First-principles data

We ran an optimally tuned hybrid (PBE-based, with a spin-orbit correction) on rhombohedral Mg2ZnTeO6 (R3) and found that its calculated excess of the least direct gap over the band gap, by the optimally tuned hybrid is 0.15 eV.
We ran r2SCAN on double perovskite Ba2LuIrO6 and found that its magnetic moment is 0.20 μB/atom.
When triclinic CaP3 (P-1) is calculated with r2SCAN, the magnetic moment is 0.00 μB/atom.
We ran r2SCAN+rVV10 on Rb2ZrS4 (Pbca) and found that its lowest optical vibration is 23 cm⁻¹ and its highest vibration at Γ, with the longitudinal shift is 494 cm⁻¹.
We ran r2SCAN on cubic Ti3SnO (Pm-3m) and found that its density is 6.21 g/cm³, its energy above competing phases is 92 meV/atom, its cohesive energy is 5.30 eV/atom and its states at Fermi level is 0.74 per eV per atom.
When tetragonal ordered Cs1.5K0.5LiGaF6 (P-4m2) is calculated with r2SCAN, the magnetic moment is 0.00 μB/atom.
We ran r2SCAN on trigonal DyAl2Si2 (P-3m1) and found that its density is 4.56 g/cm³, its energy above competing phases is -9 meV/atom and its states at Fermi level is 0.31 per eV per atom.
We ran HSE06 on trigonal CsCu3O2 (P-3m1) and found that its calculated least direct gap is 3.00 eV.
When rhombohedral ordered Cs0.5K0.5TaS3 (R3m) is calculated with r2SCAN, the calculated band gap is 0.92 eV.
We ran HSE06 on Mo2CCl2 (P-3m1) and found that its calculated band gap is 1.24 eV.
We ran r2SCAN+rVV10 on orthorhombic SiP (remark: without LO-TO splitting) and found that its highest zone-center phonon is 553 cm-1. In experiments on it, the highest zone-centre phonon is 554 cm⁻¹ (polarised Raman).
We ran r2SCAN+rVV10 on wurtzite LiI and found that its lowest optical vibration at Γ is 31 cm⁻¹ and its highest vibration at Γ, with the longitudinal shift is 340 cm⁻¹.
We ran r2SCAN on Ba2HgSbO6 (R-3) and found that its magnetic moment is 0.00 μB/atom.
When hexagonal YZnSb (P63/mmc) is calculated with r2SCAN, the width of the hyperbolic range of photon energy is 0.00 eV, the chroma C* is 11, the lightness L* is 79, the redness a* is 4, the yellowness b* is 10 and the least plasma energy over polarisations is 2.37 eV.
We ran r2SCAN+rVV10 on orthorhombic Pt3Pb2Se2 (Cmcm) and found that its magnetic moment is 0.00 μB/atom.
When tetragonal BaPbI (P4/nmm) is calculated with r2SCAN+rVV10, the volume is 39.0 Å³/atom.
When NiAs-type NiBi is calculated with PBE, the volume is 19.9 Å³/atom.
When KLiBr2 (Fd-3m) is calculated with G0W0 with the Bethe-Salpeter equation (from r2SCAN), the calculated optical gap by G0W0 and the Bethe-Salpeter equation is 6.63 eV, the energy of the lowest direct exciton by G0W0 and the Bethe-Salpeter equation is 6.63 eV and the calculated binding energy of the exciton that the optical gap counts is 0.67 eV.
When orthorhombic Dy7Ir2Te2 (Imm2) is calculated with r2SCAN, the mean screening shift of Te 3d5/2 is 0.71 eV.
We ran HSE06 on cubic CdO (Fm-3m) and found that its magnetic moment is 0.00 μB/atom.
We ran PET-MAD, harmonic, on a structure that the potential relaxed and DFT didn't on hexagonal Sr2Cu2Br (P-6m2) and found that its lowest optical phonon at Γ (negative if imaginary) by a learned potential is 55 cm⁻¹, its highest phonon at Γ without the LO shift by a learned potential is 180 cm⁻¹, its lowest phonon among the waves that double the cell (negative if imaginary) by a learned potential is 23 cm⁻¹, its most imaginary phonon (negative, or 0 if there is none) by a learned potential is 0 cm⁻¹, its top of the phonon spectrum by a learned potential is 192 cm⁻¹ and its mean phonon frequency by a learned potential is 105 cm⁻¹.
When tetragonal BaCrS2Br (P4/mmm) is calculated with r2SCAN+rVV10, the volume is 23.2 Å³/atom.
When CdI3 (Pmmn) is calculated with r2SCAN+rVV10, the formation energy is -0.46 eV/atom.
When triclinic LiBrO3·H2O (P1) is calculated with HSE06, the calculated least direct gap is 6.02 eV.
When trigonal Sr3ZnNb2O9 (P-3m1) is calculated with r2SCAN, the volume is 12.9 Å³/atom.
We ran r2SCAN on monoclinic KTaMo2O9 (Cm) and found that its formation energy is -2.42 eV/atom.
We ran PBE on ThAsH (P4/nmm) and found that its volume is 18.4 Å³/atom.
When trigonal LiRhSeS (P3m1) is calculated with PBE, the volume is 17.2 Å³/atom.
When monoclinic Mg3Ga2O6 (C2/m) is calculated with a calculation of effective masses (r2SCAN on HSE06's structure, without spin-orbit coupling), the hole mass in the lightest direction is 0.77 mₑ, the hole mass in the heaviest direction is 44.48 mₑ, the holes' distance to the next band at their edge is 0.44 eV, the electrons' least distance to the next band, among the states near their edge is 3.54 eV and the holes' least distance to the next band, among the states near their edge is 0.16 eV.
When monoclinic ordered Ag2Se0.5S0.5 (P21/m) is calculated with HSE06, the formation energy is -0.16 eV/atom.
We ran r2SCAN on trigonal Li3YSb2 (P-3m1) and found that its density is 4.57 g/cm³, its energy above competing phases is -16 meV/atom and its cohesive energy is 3.30 eV/atom.
When monoclinic PbSnI4 (P2/m) is calculated with vdW-DF-cx, the volume is 40.8 Å³/atom.